DFT results

At the r2SCAN+U level, orthorhombic LiWSb2O8 (Cmmm) shows a volume of 11.3 Å³/atom.
According to DFT (r2SCAN), trigonal Ta2Nb (P-3m1) has a volume of 18.0 Å³/atom.
At the DFT (r2SCAN) level, orthorhombic Ni3Zn2Al8 (Cmmm) shows a volume of 14.9 Å³/atom.
According to r2SCAN+U+rVV10, monoclinic TlHgVCl4 (P2_1/m) has a volume of 29.9 Å³/atom.
At the r2SCAN+rVV10 level, cubic Fr2KScI6 (Fm-3m) shows a volume of 46.3 Å³/atom.
According to DFT (r2SCAN), tetragonal LaRuPtGa2 (P4/nmm) has a volume of 19.4 Å³/atom.
According to DFT (r2SCAN), orthorhombic SrCaPtAg (Amm2) has a volume of 26.5 Å³/atom.
At the DFT (r2SCAN) level, orthorhombic NaPdHg (Imma) shows a volume of 20.6 Å³/atom.
At the DFT (r2SCAN) level, monoclinic Ba6IrIn2 (P2_1/c) shows a volume of 46.9 Å³/atom.
At the r2SCAN+U level, rhombohedral CaMn(BO3)2 (R-3) shows a volume of 10.1 Å³/atom.
At the r2SCAN+rVV10 level, monoclinic C9H9ClO3 (P2_1) shows a volume of 9.8 Å³/atom. As measured, it has a volume of 10.29 Å³/atom (122 K, diffraction).
According to r2SCAN+rVV10, TlAgSbBr5 (C2/c) has a volume of 32.4 Å³/atom.
According to DFT (r2SCAN), tetragonal ZrNbGe2Sb2 (P4mm) has a volume of 20.1 Å³/atom.
At the DFT (r2SCAN) level, trigonal Ti3NbAl2 (P-3m1) shows a volume of 16.6 Å³/atom.
At the r2SCAN+rVV10 level, rhombohedral BaCaBiBr (R-3m) shows a volume of 39.1 Å³/atom.
At the r2SCAN+U level, Na6Fe2(CO3)4(SO4) (Fddd) shows a volume of 11.6 Å³/atom. In experiments on Na6Fe2(CO3)4(SO4) (Fd-3), the volume is 11.73 Å³/atom (diffraction).
According to DFT (r2SCAN), tetragonal CaIrSiN (P4/nmm) has a volume of 15.9 Å³/atom.
At the DFT (r2SCAN) level, tetragonal ScMg2SnC (P4/mmm) shows a volume of 17.8 Å³/atom.
At the r2SCAN+rVV10 level, monoclinic BaPbI4 (C2/m) shows a volume of 46.8 Å³/atom.
According to DFT (r2SCAN), Sc6Fe2Zn (Immm) has a volume of 20.1 Å³/atom.
At the DFT (r2SCAN) level, Ca2In8Bi (P4/mmm) shows a volume of 27.7 Å³/atom.
At the DFT (r2SCAN) level, orthorhombic YZrCo2Zn (Imm2) shows a volume of 17.0 Å³/atom.
At the DFT (r2SCAN) level, CaNbSbO6 (P-31c) shows a volume of 13.4 Å³/atom.
At the DFT (r2SCAN) level, monoclinic Ba6Pd3Ag (P2_1/m) shows a volume of 39.4 Å³/atom.
At the DFT (r2SCAN) level, orthorhombic Ag3ZnAl4 (Immm) shows a volume of 17.1 Å³/atom.
According to r2SCAN+rVV10, monoclinic KAmSiSe4 (P2_1) has a volume of 28.2 Å³/atom.
According to r2SCAN+rVV10, triclinic C12H15NOS (P-1) has a volume of 8.8 Å³/atom.
At the r2SCAN+rVV10 level, cubic Fr2NaInCl6 (Fm-3m) shows a volume of 29.3 Å³/atom.
According to r2SCAN+rVV10, orthorhombic LiIn2SnBr5 (Cmc2_1) has a volume of 30.5 Å³/atom.
At the DFT (r2SCAN) level, rhombohedral BaAu4In2Ga (R-3m) shows a volume of 23.3 Å³/atom.
At the DFT (r2SCAN) level, orthorhombic Co6Al5Si (Cmmm) shows a volume of 11.2 Å³/atom.
At the DFT (r2SCAN) level, tetragonal MoFe2Ni (P4/mmm) shows a volume of 12.0 Å³/atom.